First-principles data

## zinc-blende AlP (F-43m)
GFN1-xTB (tight binding) results
volume per atom: 21.5 A^3/atom

## MnSiN2 (Pna21, #33)
DFT (PBEsol) results
volume per atom: 10.4 A^3/atom
experimental value: volume 10.89 Å³/atom (diffraction)

## Sr2ZrRuO6 (I4/m, #87), -1% biaxial strain in the (001) plane
DFT (PBEsol) results
volume per atom: 12.6 A^3/atom

## BaPd5 (P6/mmm, #191)
PET-OMAD-S (machine-learned potential) results
volume per atom: 18.8 A^3/atom

## D022 VAl3
DFT (PBE) results
volume per atom: 14.7 A^3/atom

## CaPd5 (P6/mmm)
vdW-DF-cx results
volume per atom: 17.6 A^3/atom
experimental value: volume 16.15 Å³/atom (diffraction)

## eta-AuSn4 (Ccce, #68)
DFT (PBE) results
volume per atom: 26.4 A^3/atom
experimental value: AuSn4 (Aea2): volume 24.84 Å³/atom (diffraction)

## rhombohedral LaAlO3 (R-3c), +1% biaxial strain in the (0001) plane
PET-MAD-S 1.6 (machine-learned potential) results
volume per atom: 11.0 A^3/atom
experimental value: unstrained LaAlO3 (R-3c): volume 10.85 Å³/atom (diffraction)

## Ta2NbC3 (Immm)
DFT-LDA results
volume per atom: 10.8 A^3/atom

## Al2GaP2As (Cm, #8)
DFT (PBE) results
volume per atom: 21.7 A^3/atom

## AgNbS3 (R3c, #161)
MACE-MPA-0+D3(BJ) (machine-learned potential) results
volume per atom: 19.7 A^3/atom

## Co4Pd3Ni (Amm2), -3% biaxial strain in the (001) plane
PET-OMat-S (machine-learned potential) results
volume per atom: 12.3 A^3/atom

## ZnCr2O4 (I41/amd, #141)
PET-OMat-S+D3(BJ) (machine-learned potential) results
remark: doubtful
volume per atom: 10.7 A^3/atom
experimental value: ZnCr2O4 (Fd-3m): volume 10.32 Å³/atom (298 K, diffraction)

## zinc-blende TiC (F-43m)
MS2 results
volume per atom: 13.1 A^3/atom
experimental value: TiC (Fm-3m): volume 10.13 Å³/atom (diffraction)

## MgSn2GeO4 (Cm, #8)
rev-vdW-DF2 results
volume per atom: 15.3 A^3/atom

## Sb2Te3 (R-3m, #166), at 8 GPa
PET-MAD-S 1.6+D3(BJ) (machine-learned potential) results
volume per atom: 27.7 A^3/atom
experimental value: Sb2Te3 (R-3m) at ambient pressure: volume 31.97 Å³/atom (302 K, diffraction)

## Sn2GeSi7 (Cm), +2% biaxial strain in the (010) plane
PET-OMat-S (machine-learned potential) results
volume per atom: 24.0 A^3/atom

## SrPbTi2O6 (P4/mmm, #123), -2% biaxial strain in the (001) plane
r2SCAN+rVV10 results
volume per atom: 11.7 A^3/atom

## Ni5Zn2Al3 (P4/mmm, #123), -1% biaxial strain in the (100) plane
DFT (PBE) results
volume per atom: 12.1 A^3/atom

## Ga3P2As (Imm2)
PBE+D3(BJ) results
volume per atom: 21.4 A^3/atom

## Pd, -1% biaxial strain in the (001) plane
LAK results
volume per atom: 16.3 A^3/atom
experimental value: unstrained Pd (Fm-3m): volume 14.75 Å³/atom (diffraction)

## bcc Co
MEAM (force field) results
volume per atom: 11.1 A^3/atom
experimental value: Co (Fm-3m): volume 11.13 Å³/atom (291 K, diffraction)

## Hf3N4 (I-43d, #220)
PET-OMat-S (machine-learned potential) results
volume per atom: 15.5 A^3/atom

## ordered CuIn0.5Ga0.5S2 (I-4, #82)
DFT (PBE) results
volume per atom: 20.5 A^3/atom

## MoNb2N3 (P4/mmm, #123)
r2SCAN meta-GGA results
volume per atom: 10.6 A^3/atom

## LaLuAl2O6 (I-42m), -1% biaxial strain in the (001) plane
SevenNet-l3i5 (machine-learned potential) results
volume per atom: 10.4 A^3/atom

## BiAgO2 (P63/mmc, #194)
PET-OMat-S (machine-learned potential) results
volume per atom: 18.9 A^3/atom

## TiCu (Amm2, #38)
r2SCAN meta-GGA results
volume per atom: 14.3 A^3/atom
experimental value: TiCu (P4/mmm): volume 14.08 Å³/atom (diffraction)

## Y2InN3 (Immm)
DFT (PBE) results
volume per atom: 14.2 A^3/atom

## Pt5Se4 (P21/c, #14)
r2SCAN meta-GGA results
volume per atom: 18.8 A^3/atom
experimental value: volume 18.35 Å³/atom (diffraction)

## Ir2PtNiSi4 (Pm), -2% biaxial strain in the (100) plane
SevenNet-0 (machine-learned potential) results
volume per atom: 14.0 A^3/atom

## beta-GaSe (P63/mmc), +2.4% biaxial strain in the (0001) plane
PBE+D3(BJ) results
volume per atom: 25.4 A^3/atom
experimental value: unstrained GaSe (P63/mmc): volume 24.13 Å³/atom (diffraction)